Computed values

Pd10CdIn (C2/m) by DFT-r2SCAN → E_form -0.29 eV per atom
Sc2Au2CuAg (I4/mmm) by DFT-PBEsol → mean atomic volume 17.1 A^3/atom
chalcopyrite ZnSnAs2 (I-42d), +1% (001) biaxial strain by DFT-HSE06 (remark: without LO-TO splitting) → highest Γ-point phonon frequency 232 cm⁻¹
Ta2Ru (I4/mmm) by BEEF-vdW → mean density of states in a window of roughly ±0.2 eV centred on E_F 0.920 states/eV per atom, ⟨v_F⟩ 3.674 10⁵ m/s, Drude ħω_p (rms average over x, y and z) 5.535 eV, in-plane Drude plasma frequency 5.937 eV, ħω_p,c 4.627 eV, direction-averaged resistivity scaling figure of merit (ρ_0λ) 8.133 10⁻¹⁶ Ω m²
Ca4AlGa3O10 (Fmm2) by SevenNet-l3i5 (machine-learned potential) → isotropic aggregate V_S 3.688 km s⁻¹, elastic-constant Debye temperature T_D 527.7 K
anatase-type TaNO, -4.5% (001) biaxial strain by DFT-PBEsol → energy relative to the unstrained structure 54.55 meV per atom, avg. in-plane stress (+ = tension) -13.51 GPa
AgAsSe (Pnma) by DFT-r2SCAN → mean atomic volume 25.6 A^3/atom
rock-salt ZnO (Fm-3m), under uniaxial strain of -1.5% in the [111] direction by r2SCAN+D4 → mean atomic volume 9.6 A^3/atom; vs measured: unstrained ZnO (P63mc): volume = 11.90 Å³/atom (293 K, diffraction)
HRhS2 (Pmn2_1), -2% (010) biaxial strain by PBEsol+DMFT → max. long-lived d moment (PM state) 0.023 Bohr magnetons, largest instantaneous d-electron local moment 1.171 Bohr magnetons
In2GaPSb2 (P-4m2) by DFT-r2SCAN → lowest zone-center optical phonon frequency (negative if imaginary) 35.54 cm⁻¹
LaCuSi (P-6m2), lattice fixed to that of LaZnSi by DFT (LDA) → magnetic moment 0.00 μB/atom
Y2O2Se (P-3m1), +2.4% (0001) biaxial strain by DFT-HSE06 → computed E_g (direct) 3.539 eV